L12 trinickel silicide
functional: HSEsol
net moment: 0.03 μB/atom

LiBH4 in Pnma
functional: PET-OMat (a learned potential that was trained on PBE), at its own relaxed structure and not DFT's
energy of formation: -0.33 eV/atom
measured: formation enthalpy = -194 kJ/mol

B2 HfRu in Pm-3m
functional: MACE-MPA-0 (a learned potential that was trained on PBE), at its own relaxed structure and not DFT's
volume: 17.1 Å³/atom
measured: volume = 16.90 Å³/atom (diffraction)

hydroxyl topaz (Al$_2$SiO$_6$H$_2$) in Pnma
functional: PBE+D3
energy of formation: -2.44 eV/atom

NaYTe4O10 in P42/nbc
functional: r2SCAN+D3
energy of formation: -1.72 eV/atom

bismuth germanate in I$\bar{4}$3d
functional: r2SCAN meta-GGA
theoretical band gap: 4.18 eV
measured: band gap = 4.1 eV (eulytite, 298 K, approximate)

α-bismuth triborate
functional: BEEF-vdW
energy of formation: -2.14 eV/atom

double perovskite barium magnesium tungstate, at the r2SCAN geometry
functional: r2SCANh
theoretical band gap: 4.13 eV

hexagonal close-packed rhenium
functional: RPBE
lattice constant a: 2.784 Å
lattice constant c: 4.501 Å
measured: a = 2.762, c = 4.457 Å (hcp)

yttrium platinum antimonide in F$\bar{4}$3m
functional: r2SCAN meta-GGA
volume: 23.8 Å³/atom
measured: volume = 23.05 Å³/atom (diffraction)

inyoite (CaB$_3$O$_3$(OH)$_5$·4H$_2$O)
functional: RPBE, Reuss's bound, as under hydrostatic pressure
remark: it relaxed far from the starting structure
bulk modulus: 11 GPa

hexagonal hafnium diboride
functional: DFT (PBEsol)
lattice constant c: 3.455 Å
measured: a = 3.142, c = 3.474 Å (C32, Hf-rich)

AlNaGe in P4/nmm
functional: r2SCANh
volume: 21.1 Å³/atom
measured: volume = 21.46 Å³/atom (diffraction)

hexagonal chromium monohydride in P6$_3$/mmc
functional: DFT (PBEsol)
volume: 6.5 Å³/atom

inverse spinel copper ferrite in Imma
functional: r2SCAN+D3
remark: D3 may have made this false
spin moment of Cu: 0.61 μB
spin moment of Fe: 3.79 μB

beta-AuTi$_3$ in Pm$\bar{3}$n
functional: r2SCAN meta-GGA
lattice constant a: 5.088 Å
measured: a = 5.096 Å (diffraction)

fcc nickel
functional: vdW-DF-cx
elastic constant C33: 307 GPa
elastic constant C44: 145 GPa
elastic constant C66: 145 GPa
measured: C44 = 124.7 GPa (fcc)

Al$_2$Fe$_3$Si$_3$O$_{12}$ in Ia$\bar{3}$d
functional: revPBE
volume: 10.1 Å³/atom
measured: volume = 9.57 Å³/atom (293 K, diffraction)

Au$_3$Tm in Pmmn
functional: RPBE
energy of formation: -0.72 eV/atom

inverse spinel magnesium indium sulfide in Imma
functional: BEEF-vdW
bulk modulus: 63 GPa

PbCrO4 in P21/c, on the r2SCAN structure
functional: HSE06 hybrid DFT
theoretical band gap: 2.86 eV
measured: band gap = 2.3 eV (monazite, monoclinic P21/n, optical absorption)

rock-salt CaO in Fm-3m
functional: vdW-DF-cx
longitudinal speed of sound: 8.05 km/s
transverse speed of sound: 4.86 km/s
Debye temperature: 670 K
measured: longitudinal speed of sound = 8.12 km/s (298 K), transverse speed of sound = 4.928 km/s (rock salt, 298 K, Hill average of single-crystal constants, pulse ultrasonics), Debye temperature = 674.4 K (rock salt, single crystal, 298 K, from elastic constants, Hill average from single-crystal constants)

hematite (ferric oxide)
functional: optB86b-vdW
isotropic shear modulus: 75.0 GPa
isotropic Young's modulus: 197 GPa
isotropic Poisson's ratio: 0.315
elastic constant C11: 292 GPa
elastic constant C12: 136 GPa
elastic constant C13: 118 GPa
measured: shear modulus = 91 GPa, Young's modulus = 275 GPa (hematite), Poisson's ratio = 0.28 (hematite, isotropic polycrystalline average), C11 = 355.9 GPa (single crystal, 298 K, ultrasonic)

KV$_2$O$_{13}$I$_3$ in Ima2
functional: r2SCAN0
energy of formation: -1.20 eV/atom